Computed values

[PET-OMat-S (machine-learned potential)] HfWCN (P3m1): volume = 11.3 Å³ per atom
[PBEsol] HfWTi2O8 (Pmmm, orthorhombic), biaxial ε_∥ = +2.4%, (001) plane: theoretical band gap = 0.00 eV
[GFN1-xTB (tight binding)] ordered Ge0.25Si0.75C (P3m1, trigonal): theoretical band gap = 2.63 eV
[MACE-MPA-0 (machine-learned potential)] ordered Hf0.5Zr0.5Si0.5Ge0.5O4 (Cm, monoclinic): formation energy = -2.86 eV per atom
[PBEsol] V2H (C2/m), +3% biaxial strain in the (001) plane: lattice constant a = 4.511 Å, lattice constant b = 3.007 Å, lattice constant c = 4.285 Å, density = 5.929 g/cm³, mean distance to the nearest neighbour = 1.776 Å, shortest distance from V to its first shell of neighbours = 1.776 Å; vs expt.: V2H (C2/m): a = 4.457, b = 3.002, c = 4.476 Å (powder, 300 K, on the paper's own axes)
[PBEsol] PbTiO3 (Pm-3m), on the lattice of PbZrO3: mean distance to the nearest neighbour = 2.243 Å, mean distance from the Ti site to its 6 nearest neighbours = 2.072 Å
[PBE0@PBE] α-CdSO4 (Pmn21), +3% biaxial strain in the (001) plane, other dimensions held: theoretical band gap = 5.35 eV
[r2SCAN] GaBNSb (Pmm2, orthorhombic): density of states within about 0.2 eV of the Fermi level = 0.284 states/eV per atom
[PBEsol] W2MoC3 (P-6m2, hexagonal): density of states within about 0.2 eV of the Fermi level = 0.171 states/eV per atom
[LDA] Ru2Co4NiPt (P2/m): theoretical band gap = 0.00 eV
[PBEsol] GaAl6P7 (I-4m2, tetragonal): volume = 20.4 Å³ per atom
[MS2] manganese aluminum boride MAB phase: density of states within about 0.2 eV of the Fermi level = 0.364 states/eV per atom, largest spin moment on one atom = 0.002 μB; vs expt.: ordered moment = 0.71 μB (for Mn, at 1.6 K, by neutron diffraction)
[MACE-MPA-0 (machine-learned potential)] RhCo4Ag (P-6, hexagonal), biaxial ε_∥ = +4.5%, (10-10) plane: volume = 13.6 Å³ per atom
[WC] nickel: bulk modulus = 212 GPa; vs expt.: bulk modulus = 183 GPa (polycrystal, 293 K)
[r2SCAN] C15 CaPd2 (Fd-3m, cubic): lowest optical phonon at the zone centre (negative if imaginary) = 66.32 cm⁻¹
[MACE-MPA-0 (machine-learned potential)] MgAg2SiSe4 (I-4, tetragonal): formation energy = -0.53 eV per atom
[r2SCAN] CoCu (P-6m2, hexagonal) (remark: doubtful: it includes the strain energy of another functional's geometry): formation energy = 0.12 eV per atom
[PBEsol] ordered Si0.5Ge0.5 (R-3m, rhombohedral): volume = 21.3 Å³ per atom
[WC] B2 SiRu: density of states within about 0.2 eV of the Fermi level = 0.146 states/eV per atom
[r2SCAN] K2RbBiBr6 (Fm-3m): density = 3.210 g/cm³, mean distance to the nearest neighbour = 3.164 Å, lattice constant a = 12.08 Å, mean distance from the Br site to its 2 nearest neighbours = 3.020 Å
[GFN1-xTB (tight binding)] ordered Mg0.5Cd0.5Ga2O4 (F-43m, cubic), uniaxial strain ε = -2% along [110]: energy relative to the unstrained cell = 1.332 meV/atom, uniaxial stress, positive in tension = -1.819 GPa
[r2SCAN] Pd3Nb2Se8 (Pbam, orthorhombic), biaxial ε_∥ = +1%, (001) plane (remark: doubtful): electron effective mass = 0.57 electron masses
[PBEsol] zinc telluride, biaxial ε_∥ = +1%, (110) plane: volume = 28.3 Å³ per atom; vs expt.: unstrained ZnTe (F-43m): volume = 28.08 Å³/atom (diffraction)
[PBE] cubic CsPbBr3 (Pm-3m): electron effective mass = 0.23 electron masses